First-principles data

Crystal; Symmetry; Case; Functional; Result; lab value
rutile TiO2; -; -; MACE-MPA-0+D3(BJ) (machine-learned potential); "shear modulus (Hill average) 99.85 GPa; Young's modulus (Hill average) 258.3 GPa; elastic constant C11 251.8 GPa; elastic constant C12 189.5 GPa; elastic constant C13 144.8 GPa; elastic constant C33 439.8 GPa"; shear modulus 111 GPa (rutile), Young's modulus 290 GPa (rutile), C11 269 GPa (rutile, 298 K), C12 176 GPa (rutile, single crystal, 293 K), C13 149 GPa (rutile, single crystal, 293 K), C33 480 GPa
ordered W0.875Mo0.125; #12; +0.5% biaxial strain in the (001) plane; PET-OMAD-S (machine-learned potential); volume 15.7 Å³/atom; -
ordered Sn0.5Ge0.5S0.5Se0.5; #6; +3% biaxial strain in the (001) plane; rVV10; mean electron effective mass 0.29 m_e; -
MnS; #216; at 2 GPa; PBEsol; "density of states within about 0.2 eV of the Fermi level 0.730 states/eV per atom; mean Fermi velocity 3.964 10⁵ m/s; spin polarisation near the Fermi level -4.60 %; largest spin moment on one atom 3.732 μB; enthalpy relative to the NiAs type structure 285.6 meV/atom"; MnS (β, F-43m) at ambient pressure: ordered moment 5 μB (for Mn, 4.7 K)
ordered NbMoS0.5Se3.5; #156; -0.5% biaxial strain in the (0001) plane; GFN1-xTB (tight binding); calculated band gap 0.00 eV; -
Sc2MnIr5B2; #127; -; PBE; net magnetic moment 0.00 μB/atom; saturation moment per atom 0.12 μB (approximate)
ordered PbTi0.5Hf0.5O3; #123; -; AM05; hole mass (harmonic mean over directions) 0.425 m_e; -
Pt3PdGe2Si2; #6; -; PBEsol; mean distance from the Pd site to its 10 nearest neighbours 2.695 Å; -
ordered Ge0.125Si0.875; #8; started as P1; Tersoff (force field); volume 20.3 Å³/atom; -
Ti6NiZn; #200; -; PBEsol; "density 5.706 g/cm³; mean distance to the nearest neighbour 2.495 Å; lattice constant a 4.928 Å; mean distance from the Ti site to its 14 nearest neighbours 2.864 Å"; -
LaTiO2S; #123; -; PBE; volume 15.4 Å³/atom; -
NaAg4Br5; #12; +2.4% biaxial strain in the (001) plane, other dimensions held; GFN1-xTB (tight binding); calculated band gap 2.07 eV; -
Ga2AlPAs2; P3m1; -0.75% biaxial strain in the (11-20) plane; MACE-MPA-0 (machine-learned potential); "energy relative to the unstrained cell 1.201 meV/atom; mean in-plane stress, positive in tension -1.144 GPa"; -
NiSnI6; #146; -; LDA; volume 32.4 Å³/atom; -
Hg3S2Te; #156; -; PET-OMAD-S (machine-learned potential); formation energy -0.14 eV/atom; -
ordered K0.5Na0.5Cl; #164; +1.5% biaxial strain in the (0001) plane; PBE; mean electron effective mass 0.43 m_e; -
MgCuPBr; #123; -; PBE; "density 4.372 g/cm³; mean distance to the nearest neighbour 2.595 Å; lattice constant a 3.814 Å; lattice constant c 5.190 Å; mean distance from the P site to its 6 nearest neighbours 2.663 Å"; -
Nb5Mn5Si6; #157; -; PET-OMat-S (machine-learned potential); elastic constant C44 75.74 GPa; -
ordered In0.25Ga0.75As; #115; -; SCAN; formation energy -0.35 eV/atom; -
antifluorite Rb2Se; -; at 2 GPa; GW (G0W0@PBE); calculated band gap 3.52 eV; -
t-ZrO2; -; +1.6% uniaxial strain along [100]; PET-OMAD-S (machine-learned potential); volume 11.1 Å³/atom; unstrained ZrO2 (P42/nmc): volume 11.16 Å³/atom (diffraction)
In9Al2GaTe3Se9; #157; -1% biaxial strain in the (0001) plane; PBE+D3(BJ); "lattice constant a 6.924 Å; lattice constant c 17.00 Å; density 5.295 g/cm³; mean distance to the nearest neighbour 2.647 Å; shortest distance from Ga to its first shell of neighbours 2.627 Å; longest distance from Ga to its first shell of neighbours 2.681 Å"; -
Na5LiS6; #38; at 1 GPa; PET-OMat-S+D3(BJ) (machine-learned potential); volume 19.8 Å³/atom; -
ordered GaP0.5As0.5; #156; on the lattice of In2PAs; MS2; calculated band gap 0.00 eV; unstrained GaP0.5As0.5 (alloy, F-43m): band gap 2.05 eV
ZrSiO4; #44; -; SevenNet-0+D3(BJ) (machine-learned potential); formation energy -2.94 eV/atom; ZrSiO4 (zircon, I41/amd): formation enthalpy -486 kcal/mol (298 K)
ordered MgGe0.5Sn0.5O3; #9; +1.5% biaxial strain in the (100) plane; r2SCAN; mean electron effective mass 0.39 m_e; -
CuGaS2; #156; -; PBEsol; volume 18.5 Å³/atom; CuGaS2 (I-42d): volume 18.75 Å³/atom (diffraction)
SnTiO3; #38; -; PBE; volume 13.1 Å³/atom; -
ordered CdSe0.5Te0.5; #115; -; PBEsol; energy relative to the P-3m1 structure -105.0 meV/atom; -
Ba2ZrSnO6; #123; at 8 GPa, started as P4/mmm; r2SCAN; volume 13.8 Å³/atom; -
LaLuSc2O6; #123; -; PBE; mean electron effective mass 0.68 m_e; -
SnSi5Ge6; #6; -1.6% uniaxial strain along [100]; PBE; "energy relative to the unstrained cell 2.435 meV/atom; uniaxial stress, positive in tension -2.028 GPa"; -